Computed values

At the HSE level, YLuBiSbO8 [C2] shows an atomic volume of 12.5 Å^3/atom.
At the GGA-PBEsol level, CsKS [P4/nmm] shows an atomic volume of 34.6 Å^3/atom.
According to MACE-MPA-0 (machine-learned potential), NaGe6 [Cmcm, #63] has an atomic volume of 22.6 Å^3/atom.
According to HSE, KLiBr2 [Cmcm, #63] has an atomic volume of 30.0 Å^3/atom.
At the GGA-PBEsol level, CrNiP [Pnma] (remark: not the ground state) shows an atomic volume of 10.9 Å^3/atom.
According to vdW-DF3-opt1, Sr2Zn2In3Ga3 [C2, #5] has an atomic volume of 22.9 Å^3/atom.
According to GGA-PBEsol, RhPt4 [I4/m] has an atomic volume of 14.7 Å^3/atom.
At the GGA-PBEsol level, TaPtCuZn [F-43m, #216] shows an atomic volume of 14.5 Å^3/atom.
At the MEAM (force field) level, Ag4Cu [I4/m] shows an atomic volume of 15.8 Å^3/atom.
According to PET-OMat-S (machine-learned potential), HfPtZn [P2_1/m, #11] has an atomic volume of 17.3 Å^3/atom.
According to HSE, NaAcPo2 [R-3m, #166] has an atomic volume of 39.3 Å^3/atom.
At the r²SCAN level, BaPdNiZn [R3m, #160] shows an atomic volume of 22.3 Å^3/atom.
According to r²SCAN, Pd4Ni4SnGe3 [Fmm2] has an atomic volume of 14.1 Å^3/atom.
At the PET-MAD-S 1.6 (machine-learned potential) level, Rb2CdF2Cl2 [I4/mmm, #139] shows an atomic volume of 23.7 Å^3/atom.
According to r²SCAN, SrTcO3 [C2/m] has an atomic volume of 15.0 Å^3/atom.
At the GGA-PBEsol level, Mo8IrRuPt4Ni2 [Imm2] shows an atomic volume of 14.3 Å^3/atom.
According to PET-OMat-S (machine-learned potential), BaGaSnSb3 [P2_1/m, #11] has an atomic volume of 33.9 Å^3/atom.
At the r²SCAN level, SnGeSe4 [P-42c, #112] shows an atomic volume of 29.5 Å^3/atom.
At the SevenNet-0 (machine-learned potential) level, Sr2Pb [Pnma] (remark: doubtful: it relaxed to a cell whose proportions differ from the given one's by over 8%) shows an atomic volume of 40.6 Å^3/atom. When it is measured, the volume is 38.47 Å³/atom (diffraction).
At the r2SCAN+D3(BJ) level, HfSnO4 [P2/c, #13] shows an atomic volume of 12.0 Å^3/atom.
According to MACE-MPA-0 (machine-learned potential), LaSc3As4Te4 [Pm, #6] has an atomic volume of 24.4 Å^3/atom.
According to HSE, V2CoRu [P4/mmm, #123] has an atomic volume of 12.8 Å^3/atom.
At the r²SCAN level, Sc3Al5Ir4Co2Ni2 [Pm, #6] shows an atomic volume of 14.0 Å^3/atom.
At the DFT-LDA level, GeSb3 [R-3m, #166] shows an atomic volume of 27.2 Å^3/atom.
According to PET-OMat-S (machine-learned potential), NiAuSn8Sb10 [Cmmm] has an atomic volume of 27.9 Å^3/atom.
At the SOGGA level, Nb3Cr [Fm-3m, #225] shows an atomic volume of 15.8 Å^3/atom.
According to r²SCAN, AuCuAgIn4 [P1, #1] has an atomic volume of 21.3 Å^3/atom.
At the r2SCAN+D3(BJ) level, As2SO [P-1, #2] shows an atomic volume of 20.8 Å^3/atom.
At the GGA-PBEsol level, Y4Lu4C3N [C2/m, #12] shows an atomic volume of 20.5 Å^3/atom.
At the r²SCAN level, V3Au2 [I4/mmm, #139] shows an atomic volume of 14.8 Å^3/atom.
At the PET-OMat-S (machine-learned potential) level, Ni8Pd2Al5Ga [I4/mmm] shows an atomic volume of 12.3 Å^3/atom.
At the r2SCAN-L level, Rb2Ga2Se3S [P1, #1] shows an atomic volume of 31.2 Å^3/atom.